Calculated properties

ScAlN2 in P-4m2, +2% biaxial strain in the (110) plane / WC / theoretical band gap 2.07 eV
ordered BaIn0.5Ga1.5 in Cm / HSE / volume 27.7 Å³ per atom
ZrAu in P4/nmm / LAK / volume 21.0 Å³ per atom
NbMo2Si6 in C222, +2% equibiaxial strain in (001), other strain components zero / r²SCAN (remark: without LO-TO splitting) / highest zone-center phonon 410 cm⁻¹
RbCl2 in C2/m, fixed CsCl2 cell / GGA-PBEsol / theoretical band gap 2.78 eV
BaLaNi2P2 in P-3m1 / LDA (VWN) / density of states within about 0.2 eV of the Fermi level 0.413 states/eV per atom
ordered Mg0.5Zn0.5Sr in Fm-3m / WC / volume 30.6 Å³ per atom
CsTiO6I in P312, ε_biax = -1% in the (0001) plane / GGA-PBEsol / volume 17.1 Å³ per atom
Mg3Zn3S4Te2 in P3m1 / TPSS / theoretical smallest direct gap 0.391 eV
ZnGa2GeO6 in P-3m1 / MACE-MPA-0+D3(BJ) (machine-learned potential) / formation energy -1.77 eV per atom
ordered Sc0.5Ga0.5N in P4/nmm / PET-OMAD-S (machine-learned potential) / formation energy -1.12 eV per atom
zinc-blende ZnSe in F-43m, -3% uniaxial deformation along [111] / GGA-PBEsol (remark: without LO-TO splitting) / highest zone-center phonon 218 cm⁻¹; vs expt.: unstrained ZnSe (zinc blende, F-43m): highest zone-centre phonon 205 cm⁻¹ (powder, 300 K, Raman scattering)
ordered Mg0.5Zn0.5S in I-42d, +2% uniaxial deformation along [110] / PET-OMat-S (machine-learned potential) (remark: without LO-TO splitting) / highest zone-center phonon 332 cm⁻¹
SrCa3Te3S in Amm2 / GGA-PBEsol / hole mass (harmonic mean over directions) 0.360 m_e / shear modulus (Hill average) 27.05 GPa / Young's modulus (Hill average) 67.05 GPa / highest zone-centre vibration of the computed cell 236.1 cm⁻¹ / energy of mixing from SrCa3S4 and SrCa3Te4 in the Cmmm structure 39.73 meV/atom / Poisson's ratio (Hill average) 0.240
BaZnGa3 in I-4m2 / HSE / volume 22.3 Å³ per atom
Cs5F4Cl in C2/m / r²SCAN (remark: doubtful) / hole mass (harmonic mean over directions) 5.418 m_e